First-principles data

When HfNiSi2 (Pmma) is calculated with DFT-PBE, the mean atomic volume is 15.2 Å³ per atom.

We ran PET-OMat-S+D3(BJ) (machine-learned potential) on In2Al3B3N8 (Pm) and found that its mean atomic volume is 9.7 Å³ per atom.

We ran DFT-PBEsol on CoNi2Si6 (Immm) (-1.5% uniaxial strain along [100]) and found that its mean atomic volume is 12.6 Å³ per atom.

When ScInN2 (P2/m) is calculated with PET-OMAD-S (machine-learned potential), the mean atomic volume is 11.9 Å³ per atom.

We ran PET-OMAD-S (machine-learned potential) on CoAl4 (C2/m) (at p = 10 GPa) and found that its mean atomic volume is 13.0 Å³ per atom.

We ran GFN1-xTB (tight binding) on WZrS4 (P-6m2) (remark: doubtful: it relaxed to a cell whose proportions differ from the given one's by over 8%) and found that its mean atomic volume is 19.0 Å³ per atom.

We ran PET-OMat-S (machine-learned potential) on CoNi3B2 (Fmm2) ([001] axis strained uniaxially by +1%) and found that its mean atomic volume is 8.7 Å³ per atom.

When PtAgCuGa (Pmmm) is calculated with DFT-PBEsol, the mean atomic volume is 14.3 Å³ per atom.

When wurtzite CdTe (P63mc) (at p = 2 GPa) is calculated with vdW-DF-cx, the mean atomic volume is 32.9 Å³ per atom. Experimentally, CdTe (F-43m) at ambient pressure has a volume of 34.01 Å³/atom (diffraction).

We ran DFT-PBEsol on Pt2Ge (P63/mmc) (at p = 6 GPa) and found that its mean atomic volume is 14.8 Å³ per atom.

When SnPbGe2 (R3m) is calculated with PET-OMat-S (machine-learned potential), the mean atomic volume is 31.8 Å³ per atom.

We ran SevenNet-l3i5 (machine-learned potential) on HgZnSeTe (P3m1) and found that its mean atomic volume is 30.2 Å³ per atom.

We ran DFT (LDA) on PbHg3Se2Te2 (Pm) and found that its mean atomic volume is 31.4 Å³ per atom.

When ZrTa3C4 (C2/m) (+1% (001) biaxial strain) is calculated with DFT-r2SCAN, the mean atomic volume is 11.7 Å³ per atom.

When TiNbGe2 (Cmmm) is calculated with DFT-PBE, the mean atomic volume is 16.6 Å³ per atom.

We ran DFT-PBEsol on HfSiO4 (Fmmm) and found that its mean atomic volume is 23.5 Å³ per atom. Experiment gives HfSiO4 (I41/amd) a volume of 10.73 Å³/atom (diffraction).